Simulation summary

Compound & Space group & System & experiment & Theory & Result \\
\hline
corundum-type In$_{2}$O$_{3}$ & - & (10$\bar{1}$1) facet, 6.9 Å thick layer & In2O3 (Ia-3): electron affinity = 4.45 eV & DFT (PBE) & electron affinity 6.22 eV \\
w-BN & - & (11$\bar{2}$0) facet, 3.8 Å thick layer & BN (cubic, F-43m): electron affinity = -0.3 eV & DFT (PBE) & electron affinity 4.02 eV \\
orthorhombic ZnAsS & Pnma & (0 1 0) facet, 5.5 Å thick layer & - & DFT (PBEsol) & surface formation energy 0.47 J m-2 \\
cubic ordered Zn$_{0.5}$Cd$_{0.5}$Mn$_{2}$S$_{4}$ & F$\bar{4}$3m & - & - & DFT (PBE) & formation energy per atom -0.55 eV atom⁻¹ \\
SnGeSSe & R3m & (11-20) surface, 4.0 Å film & - & r2SCAN+rVV10 & electron affinity 3.71 eV \\
rhombohedral BiSbSe$_{3}$ & R3m & - & - & DFT (LDA) & calculated highest occupied to lowest unoccupied eigenvalue gap 0.085 eV \\
tetragonal LiInO & P4/mmm & neutral antisite In on the Li sublattice, 24-atom supercell, -1.5% in-plane biaxial strain, (001)-oriented in the ordered crystal's frame & - & DFT (LDA) & electronic DOS in a window of about ±0.4 eV centered on the Fermi energy 0.154 states/eV per atom \\
YCo4B & P6/mmm & - & ordered moment = 1.6 μB (for Co, the larger of two different cobalt moments) & DFT (r2SCAN) & electronic DOS in a window of about ±0.4 eV centered on the Fermi energy 0.866 states/eV per atom; spin polarisation in the vicinity of the Fermi level -60.46 %; largest local spin magnetic moment μ$_{spin}$ 1.859 μ_B \\